Calculated properties

monoclinic vanadium(IV) oxyfluoride in Cc by DFT-r2SCAN → calculated band-gap energy 1.57 eV
hexagonal sodium copper tin selenide NaCuSnSe2 in P63mc by DFT-HSE06 → calculated band-gap energy 1.15 eV
rhombohedral sodium lanthanum titanate in R32 by DFT-HSE06 → calculated band-gap energy 3.65 eV
hexagonal potassium manganese hydride KMnH3 in P63/mmc by DFT-HSE06 → calculated band-gap energy 2.41 eV
rhombohedral perovskite lanthanum gallium oxide by DFT-HSE06 → calculated band-gap energy 5.47 eV [measured: LaGaO3 (Pnma): band gap 4.4 eV]
tetragonal Na2B3O in I4/mmm by r2SCAN+rVV10 → calculated band-gap energy 1.72 eV
Na3TaTe4 in P-43m by DFT-HSE06 → calculated band-gap energy 2.67 eV
LiLu3O5 in P-3 by DFT-HSE06 → calculated band-gap energy 5.88 eV
PbBiO2Cl in Cmcm by DFT-HSE06 → calculated band-gap energy 3.00 eV [measured: optical gap 2.45 eV (at an unstated temperature, by diffuse reflectance, on a powder)]
orthorhombic CdBiS2Cl in Pnma by DFT-HSE06 → calculated band-gap energy 2.79 eV
CeRuCuP2 in P4/nmm by DFT-HSE06 → calculated band-gap energy 0.00 eV
orthorhombic rubidium nickel molybdenum chloride RbNiMoCl6 in P2221 by r2SCAN+U+rVV10 → calculated band-gap energy 2.45 eV
orthorhombic calcium cadmium oxide CaCdO2 in Pmmm by DFT-HSE06 → calculated band-gap energy 2.58 eV [measured: Cd0.5Ca0.5O (alloy, Fm-3m): optical gap 2.83 eV]
hexagonal YIr5 intermetallic in P6/mmm by DFT-r2SCAN → calculated band-gap energy 0.00 eV
orthorhombic ScCuBaTeS2 in Cmcm by DFT-r2SCAN → calculated band-gap energy 0.46 eV
rhombohedral Li7N2F in R-3m by DFT-HSE06 → calculated band-gap energy 1.94 eV